Simulation summary

With DFT-PBE, we obtain for monoclinic ordered Ge0.2Si0.8 (C2/m, monoclinic) an atomic volume of 21.1 A^3/atom. As measured, InS (Pnnm) has a volume of 23.29 Å³/atom (diffraction). With PBE+D3(BJ), we obtain for hexagonal InS (P63/mmc, hexagonal) an atomic volume of 26.4 A^3/atom. With PET-OMat-S (machine-learned potential), we obtain for triclinic Ca8P2SbAsI4 (P-1, triclinic) an atomic volume of 31.7 A^3/atom. With DFT-PBEsol, we obtain for monoclinic Cd3HgZnTe5 (Cm, monoclinic) an atomic volume of 32.9 A^3/atom. With PET-OMAD-S (machine-learned potential), we obtain for trigonal Ti4Al2CN (P-3m1, trigonal) an atomic volume of 13.2 A^3/atom. Calculations on orthorhombic ordered Zr0.5Hf0.5O2 (Cmmm, orthorhombic) with MACE-MPA-0 (machine-learned potential) yield an atomic volume of 13.0 A^3/atom. With DFT-PBEsol, we obtain for monoclinic Ta2NbVO10 (Pm, monoclinic) an atomic volume of 16.4 A^3/atom. With DFT-PBE, we obtain for HfZrTi6N8 (P2/m) an atomic volume of 10.2 A^3/atom. Calculations on ZrSi2N4 (Fd-3m) with DFT-PBEsol yield an atomic volume of 10.0 A^3/atom. Calculations on orthorhombic HfTiGe2Si2 (F222, orthorhombic) with PET-OMat-S (machine-learned potential) yield an atomic volume of 16.2 A^3/atom. Calculations on orthorhombic Na3PN2O6 (Imm2, orthorhombic) with PBE+D3(BJ) yield an atomic volume of 14.2 A^3/atom. Experiment gives AgBiO3 (R-3) a volume of 14.81 Å³/atom (diffraction). Calculations on AgBiO3 (R-3) with DFT-PBEsol yield an atomic volume of 14.4 A^3/atom. Calculations on ZrMoO5 (Pm) with DFT (r2SCAN) yield an atomic volume of 13.6 A^3/atom. With PBE+D3(BJ), we obtain for AsSbSTe2 (C2/m) an atomic volume of 26.9 A^3/atom. In the lab, Ag (Fm-3m) shows a volume of 17.06 Å³/atom (diffraction). Calculations on rhombohedral Ag (R-3m, rhombohedral) with EAM (force field) yield an atomic volume of 17.1 A^3/atom. With DFT-PBEsol, we obtain for tetragonal In2AlGaSb4 (I-4, tetragonal) an atomic volume of 31.6 A^3/atom. As measured, AgInSe2 (I-42d) has a volume of 27.27 Å³/atom (diffraction). With PET-MAD-S 1.6 (machine-learned potential), we obtain for chalcopyrite AgInSe2 (I-42d) an atomic volume of 28.0 A^3/atom. Calculations on cubic ordered Sn0.5Si0.5 (F-43m, cubic) with DFT (r2SCAN) yield an atomic volume of 27.4 A^3/atom. Calculations on TiSiO4 (Pmn21) with SevenNet-l3i5 (machine-learned potential) yield an atomic volume of 9.3 A^3/atom. Calculations on Li5LaSi4 (P4/m) with DFT-PBEsol yield an atomic volume of 16.9 A^3/atom. With PET-MAD-S 1.6+D3(BJ) (machine-learned potential), we obtain for monoclinic Al2B3As4P (Cm, monoclinic) an atomic volume of 16.3 A^3/atom. With DFT-PBE, we obtain for CrB-type YGe (Cmcm) an atomic volume of 22.9 A^3/atom. When SnO2 (P42/mnm) is measured, the volume is 11.91 Å³/atom (diffraction). With PBE+D3, we obtain for cassiterite (SnO2) an atomic volume of 12.6 A^3/atom. Calculations on rhombohedral PI3 (R-3, rhombohedral) with PET-OMAD-S+D3(BJ) (machine-learned potential) yield an atomic volume of 30.9 A^3/atom. Calculations on monoclinic CoPd3Ge2Si2 (Pm, monoclinic) with DFT-PBE yield an atomic volume of 15.0 A^3/atom. Calculations on Ta2NbGe6 (C222) with PET-OMAD-S (machine-learned potential) yield an atomic volume of 15.8 A^3/atom. Calculations on Zn2SeTe (R3m) with DFT-PBE yield an atomic volume of 26.5 A^3/atom. Calculations on MgBi2O6 (Pmn21) with DFT (r2SCAN) yield an atomic volume of 13.2 A^3/atom. With MACE-MPA-0+D3(BJ) (machine-learned potential), we obtain for monoclinic HfWN2O2 (C2/m, monoclinic) an atomic volume of 14.2 A^3/atom. Calculations on gamma-InSe (R3m, rhombohedral) with PBE+D3(BJ) yield an atomic volume of 29.3 A^3/atom. Calculations on Nb2CSb MAX phase (P63/mmc) with DFT (r2SCAN) yield an atomic volume of 16.0 A^3/atom. Calculations on Zn5S2Se2Te (Imm2) with DFT-PBEsol yield an atomic volume of 22.1 A^3/atom.